Calculated properties

1. crystal of SnSe grown under hydrogen at 10^−3 bar, anion share 1 and a temperature of 400 °C, with sodium doping of 10^18.9 per cm³: VASP (PBEsol with hybrid band edges) (remark: in holes, at the solubility limit) log10 of the doping limit per cubic centimeter 19.78
2. HfO2: polar orthorhombic HfO2 with 1 N, 1 Y and 1 H added, and 1 Hf and 1 O removed, in charge state −1, structure 8a64a1: our DFT code (PBEsol) energy difference ΔE with respect to the starting configuration -0.73 eV
3. Be₇₁Cd [#189]: DFT-r2SCAN E_f 0.0 eV/atom
4. ordered AlTe₀.₅Se₀.₅ [#11]: DFT-HSE06 calculated electronic band gap 1.9 eV
5. rocksalt CsH, element: H, temperature: 600, vacancies: 2: PET-MAD, by classical dynamics log10 of the H tracer diffusion coefficient (or its upper bound) at 600 K with 2% H vacancies, from MD with a universal interatomic potential -5.98 cm²/s, base-10 logarithm of the hydrogen ion conductivity (or its upper limit) at 600 K with 2% vacancies on the hydrogen sublattice from molecular dynamics using a universal machine-learning potential -1.26 S/cm, H diffusion activation energy E_a (2% of H sites vacant, MD with a universal MLIP) 0.41 eV
6. Ba₂GdAlO₅ [#11]: DFT-r2SCAN net spin moment 0.0 μB per atom
7. ZnMo₂S₇ [#113]: r2SCAN+rVV10 volume 28 Å^3/atom
8. neutral OV defect in 3C-SiC strained by (+0.8%, −1.2%, 0%): r2SCAN with broken-symmetry determinants E_S − E_T 0.20 eV
9. Na₂SO₄ [#63]: DFT-r2SCAN calculated electronic band gap 6.0 eV
10. NaLuTe₂ [#166]: DFT-HSE06 calculated minimum direct energy gap 3.24 eV
11. BaB2O4 [I422]: DFT-r2SCAN volume 16 Å^3/atom [experiment: BaB2O4 (R3c): volume = 13.75 Å³/atom (98 K, diffraction)]
12. NbGa₂ [#62]: DFT-r2SCAN net spin moment 0.0 μB per atom
13. LiYSn [#216], (111) facet, another cut of the same face: DFT-PBE surface formation energy 1.2 J m-2
14. KAuS [#63], (100) facet: r2SCAN+rVV10 ionization energy 4.6 eV
15. Cu₃SBr [#42]: DFT-r2SCAN crystallographic density D_x 5.95 g cm⁻³, E_hull (compound itself excluded from the hull) 132 meV atom⁻¹, cohesive energy of the solid 3.35 eV/atom
16. Ba₃ScPo₂Se₃ [#193]: r2SCAN+rVV10 net spin moment 0.0 μB per atom